At the r2SCAN meta-GGA level, CaTa2N4 (C2/m) shows a volume per atom of 13.5 Å³ per atom. According to r2SCAN+rVV10, CdGe6Te7 (R3) has a volume per atom of 27.2 Å³ per atom. According to r2SCAN meta-GGA, Ga₂Ge₂O₇ (P2/m) has a volume per atom of 10.1 Å³ per atom. At the r2SCAN+rVV10 level, GeTe4 (I-42d) shows a volume per atom of 35.0 Å³ per atom. At the r2SCAN meta-GGA level, Ba₃OSn (P6₃/mmc) shows a volume per atom of 32.9 Å³ per atom. Experiment gives Ba3OSn (Pm-3m) a volume of 32.34 Å³/atom (diffraction). According to r2SCAN+rVV10, xenotime-type NdO₄P has a volume per atom of 13.0 Å³ per atom. In experiments on NdO4P (P21/c), the volume is 12.14 Å³/atom (diffraction). At the r2SCAN+rVV10 level, PrRbS₃Zn (Pnma) shows a volume per atom of 25.0 Å³ per atom. At the r2SCAN meta-GGA level, MgAl3As3Te (Pmn21) shows a volume per atom of 25.4 Å³ per atom.